YAl2Si2 (C2/m, no. 12) by HSE (remark: doubtful: it includes the strain energy of another functional's geometry) -> heat of formation -0.30 eV atom⁻¹
InGeTe2 (R-3m, no. 166) by MACE-MPA-0 (machine-learned potential) -> heat of formation -0.21 eV atom⁻¹
CuTi2As3 (P-4m2, no. 115) by r²SCAN -> heat of formation -0.62 eV atom⁻¹
LaYCu2O4 (P-6m2, no. 187), superlattice with 2/2 periodicity by rev-vdW-DF2 (remark: doubtful: it includes the strain energy of another functional's geometry) -> heat of formation -2.50 eV atom⁻¹
PdNiInSn (F-43m, no. 216) by SevenNet-0 (machine-learned potential) -> heat of formation -0.26 eV atom⁻¹
Mo2RhPt (Pmmm, no. 47) by vdW-DF-C09 (remark: doubtful: it includes the strain energy of another functional's geometry) -> heat of formation -0.27 eV atom⁻¹
BaLa2O4 (Fd-3m) by HSE -> heat of formation -3.26 eV atom⁻¹
Pt2Al3 (I4/mmm, no. 139) by rev-vdW-DF2 -> heat of formation -0.82 eV atom⁻¹; vs expt.: Pt2Al3 (P-3m1): formation enthalpy = -475 kJ/mol (quoted from the de Boer and Pretorius compilations)
2H-AuAlO2 by GGA-PBEsol -> heat of formation -1.94 eV atom⁻¹
BeAl2Te2Se2 (P1, no. 1) by PET-OMat-S (machine-learned potential) -> heat of formation -0.62 eV atom⁻¹
Ga3In2P4Sb (Imm2, no. 44) by LDA -> heat of formation -0.24 eV atom⁻¹
HfAl2 (P6/mmm, no. 191) by BLYP -> heat of formation -0.34 eV atom⁻¹
TiSi3C4 (P-4m2, no. 115) by GGA-PBEsol -> heat of formation -0.14 eV atom⁻¹
In5As4Sb (Imm2, no. 44) by PET-OMAD-S (machine-learned potential) -> heat of formation -0.16 eV atom⁻¹
Ba3BeN2O (P4/mmm, no. 123) by SevenNet-0 (machine-learned potential) -> heat of formation -1.26 eV atom⁻¹
CrV2ScN (P4/mmm, no. 123) by LDA (remark: doubtful: it includes the strain energy of another functional's geometry) -> heat of formation -0.54 eV atom⁻¹